DFT results

At the DFT (PBE) level, orthorhombic In₈CuAg₃ (space group C222) ((001) in-plane biaxial strain of -4.5%) (remark: doubtful) shows a density of states within about 0.4 eV of the Fermi energy of 0.366 states/eV per atom and an E_strain of 41.59 meV atom⁻¹.
According to DFT-LDA, tetragonal SnCdS₂ (space group P4mm) (remark: doubtful) has a density of states within about 0.2 eV of the Fermi energy of 0.158 states/eV per atom.
According to DFT (PBEsol), orthorhombic VSi (space group Cmmm) (keeping the TiSi lattice) has an average distance from each atom to its closest neighbor of 2.623 Å and an average of the 12 shortest interatomic distances from the V site of 2.718 Å.
According to DFT (PBE), rhombohedral ZnNiTe₂ (space group R3m) has a density of states within about 0.2 eV of the Fermi energy of 0.772 states/eV per atom and an average electron speed at the Fermi level of 4.556 10⁵ m/s.
At the DFT-LDA level, rhombohedral GeGa₂Te₄ (space group R3̄m) (keeping the GeSc₂Te₄ lattice) shows a density of states within about 0.2 eV of the Fermi energy of 0.597 states/eV per atom.
At the r2SCAN meta-GGA level, trigonal Zn₅CdO₆ (space group P3m1) shows an atomic volume of 12.5 Å3/atom.
At the PET-OMat-S (machine-learned potential) level, AlGaNAs (space group Pm) shows a formation energy of -0.42 eV per atom.
At the DFT (PBEsol) level, MoGa4 (space group Immm) shows a formation energy of 0.07 eV per atom.
According to r2SCAN meta-GGA, AlMo₃C₂ MAX phase has an a of 3.049 Å, a c-axis lattice parameter of 18.51 Å, a mass per unit volume of 7.552 g/cm3, an average distance from each atom to its closest neighbor of 2.227 Å, a shortest Mo nearest-neighbour distance of 2.089 Å and a maximum first-shell Mo–neighbour separation r_max of 2.191 Å.
At the DFT (PBEsol) level, δ-SnAu shows a density of states at the Fermi level of 0.328 states/eV per atom and an average electron speed at the Fermi level of 11.66 10⁵ m/s.
At the PW91 level, monoclinic Pb₃Sn₂Si₃ (space group Pm) shows a density of states within about 0.2 eV of the Fermi energy of 0.414 states/eV per atom.
According to DFT (PBE), rhombohedral Al₅Ni₃Mn₅ (space group R3m) has an a of 12.44 Å and a c-axis lattice parameter of 7.573 Å.
According to DFT (PBE), orthorhombic Ni₆CoMn (space group Pmm2) (under uniaxial strain of +4.5% in the [001] direction, other dimensions fixed) has a total magnetic moment per atom of 1.11 μ_B/atom.
At the MACE-MPA-0 (machine-learned potential) level, Au shows an isotropic shear modulus μ (Hill approximation) of 19.48 GPa, an E_VRH of 55.76 GPa, a stiffness matrix element C11 of 151.0 GPa, a stiffness matrix element C12 of 127.3 GPa and a stiffness matrix element C44 of 27.17 GPa. When it is measured, the shear modulus is 28 GPa (fcc, polycrystal), the Young's modulus is 81 GPa (fcc), the C11 is 186 GPa (fcc), the C12 is 157 GPa (single crystal, 298 K, adiabatic) and the C44 is 42 GPa (cubic, single crystal, 296.5 K).
According to DFT (PBE), tetragonal Sn₃CaBa₂O₉ (space group P4/mmm) (remark: doubtful) has a hole effective mass (harmonic mean over directions) of 1.202 m₀.
At the DFT (PBE) level, tetragonal Ag₂KSbS₄ (space group I4̄2m) shows an a of 6.788 Å, a c-axis lattice parameter of 9.234 Å, a mass per unit volume of 3.941 g/cm3 and an average distance from each atom to its closest neighbor of 2.541 Å. In the lab, it shows a = 6.886, c = 8.438 Å (diffraction).
At the Stillinger-Weber (force field) level, tetragonal ordered Hg₀.₅Zn₀.₅Te (space group P4̄m2) (-1.5% [110] uniaxial strain) shows a lowest q = 0 optical phonon frequency ν_opt (minus sign if imaginary) of 63.51 cm⁻¹.
According to CHGNet 0.3.0 (machine-learned potential), α-Sn (remark: without LO-TO splitting) has a highest phonon wavenumber at q = 0 (without LO–TO splitting) of 137 cm⁻¹. Experimentally, Sn (alpha (diamond cubic), Fd-3m) has a highest zone-centre phonon of 196.7 cm⁻¹ (film, 300 K, Raman mapping).
At the DFT (PBEsol) level, tetragonal Sn₂Au₂Nd (space group I4/mmm) shows a total magnetic moment per atom of 0.71 μ_B/atom.
According to GW (G0W0 from PBE), rhombohedral NbKO₃ (space group R3m) has a calculated direct gap Eg,dir of 4.578 eV.
According to optB88-vdW, monoclinic ordered MoSe₁.₂₅Te₀.₇₅ (space group Cm) has a formation energy of -0.47 eV per atom.
According to DFT-LDA, CdHgTe2 (space group P3m1) (+2% biaxial strain in the (0001) plane, other dimensions held) has a calculated bandgap energy of 0.00 eV.
At the SevenNet-0+D3(BJ) (machine-learned potential) level, monoclinic ordered Sn₀.₅Ge₀.₂₅Si₀.₂₅O₂ (space group Pm) shows a formation energy of -1.94 eV per atom.
According to PET-OMat-S (machine-learned potential), tetragonal ordered PbS₀.₂Te₀.₈ (space group I4/mmm) ((001) in-plane biaxial strain of +1.5%) has an E_strain of 4.548 meV atom⁻¹ and a ⟨σ∥⟩ (tension positive) of 1.372 GPa.
According to PET-OMAD-S (machine-learned potential), Lu2Sc3N5 (space group Immm) (remark: without LO-TO splitting) has a highest phonon wavenumber at q = 0 (without LO–TO splitting) of 611 cm⁻¹.
According to PBE+D3, orthorhombic LiH₂N (space group Pccn) has an atomic volume of 7.2 Å3/atom. In experiments on LiH2N (I-4), the volume is 8.15 Å³/atom (diffraction).
At the GW (G0W0 from PBE) level, rhombohedral ZnSiN₂ (space group R3m) ((0001) in-plane biaxial strain of -2.4%) shows a calculated direct gap Eg,dir of 2.169 eV.
According to PBE0@PBE, a sheet of ordered Al₀.₅In₀.₂₅Ga₀.₂₅Te₀.₂₅Se₀.₇₅ (in-plane εxx = εyy = -2%) (remark: doubtful) has a CBM depth below vacuum of 3.30 eV.
According to r2SCAN meta-GGA, B1 PbS (at 2 GPa) has an atomic volume of 25.8 Å3/atom. Experimentally, PbS (Fm-3m) at ambient pressure has a volume of 26.15 Å³/atom (diffraction).
According to PET-MAD-S 1.6 (machine-learned potential), TaNb4N5 (space group Cm) (-3% uniaxial strain along [001]) has an atomic volume of 10.7 Å3/atom.
According to PET-OMat-S (machine-learned potential), orthorhombic ZnGeH₆ (space group Imma) has an isotropic shear modulus μ (Hill approximation) of 17.80 GPa, an E_VRH of 43.79 GPa, a Voigt-Reuss-Hill Poisson ratio ν_VRH of 0.230, a longitudinal acoustic velocity (polycrystalline average) of 4.665 km/s, a S-wave velocity of the polycrystalline material of 2.763 km/s and a Debye temperature from elastic wave velocities of 389.2 K.
According to DFT-LDA, hexagonal Pd₁₀LaNa (space group P6/mmm) (remark: doubtful: it includes the strain energy of another functional's geometry) has a formation energy of -0.24 eV per atom.